Task: estimate the GGA-PBEsol result for LaPd₂Sb₂ [P4/nmm].
Answer: formation energy per atom -0.91 eV/atom

Q: What does GGA-PBE give for the 3R-CuInO₂ (101̄0) surface (3.9 Å film) (remark: doubtful)?
A: The shortest interatomic contact is 1.744 angstrom.

Q: What does LAK give for the ordered RuGe₀.₅Si₀.₅ (100) surface [P2₁] (14.4 Å film) (remark: doubtful: it includes the strain energy of another functional's geometry)?
A: The surface energy γ is 1.69 J/m2.

Q: What does GGA-PBEsol give for the alpha′-CoFe (110) surface (11.9 Å film)?
A: The average distance from each atom to its closest neighbor is 2.403 angstrom, the extent of the slab's atomic coordinates along the surface normal is 10.01 angstrom and the shortest interatomic contact is 2.338 angstrom.

Q: What does GGA-PBEsol give for SnPbSi2Ge4 [I-4]?
A: The formation energy per atom is 0.11 eV/atom.

Q: What does GGA-PBEsol give for Cu₆BrF₂I₃ [P31m]?
A: The formation energy per atom is -0.36 eV/atom.

Q: What does GGA-PBE give for Bi₃Sb₅ [R3m]?
A: The cell parameter a is 8.926 angstrom and the lattice parameter c is 11.79 angstrom.

Q: What does GGA-PBE give for B1 ZrC?
A: The V/N is 13.1 Å³ per atom.
In experiments on it, the volume is 12.98 Å³/atom (298 K, diffraction).

Q: What does r²SCAN give for the Mg₃P₂ (111) surface [Pn3̄m] (10.4 Å film)?
A: The surface energy γ is 0.49 J/m2.

Q: What does GGA-PBEsol give for a neutral vacant Ti site (next to 4 C and 2 N) in Ti₂CN [P4/mmm] (32-atom cell, from the pure elements)?
A: The formation enthalpy is 6.78 eV.

Task: estimate the GGA-PBEsol result for WNi [P4/mmm].
Answer: formation energy per atom 0.06 eV/atom

Task: estimate the GGA-PBEsol result for the NiAuSn₈ (010) surface [C222] (17.1 Å film) (remark: doubtful: it includes the strain energy of another functional's geometry).
Answer: surface energy γ 0.57 J/m2

Q: What does GGA-PBEsol give for a sheet of ScSbTe3?
A: The calculated band gap is 1.02 eV.

Task: estimate the MACE-MPA-0 (machine-learned potential) result for Pb₃Cd₂SeTe₄ [R3̄m].
Answer: V/N 31.6 Å³ per atom

Task: estimate the r2SCAN+D3(BJ) result for a neutral Nb antisite on the W site in NbWSe₄ [P6̄m2] (24-atom cell, from the pure elements).
Answer: formation enthalpy -1.13 eV

Task: estimate the GGA-PBEsol result for Fe4Co6AlGa [I4/mmm].
Answer: magnetization M 1.62 Bohr magnetons per atom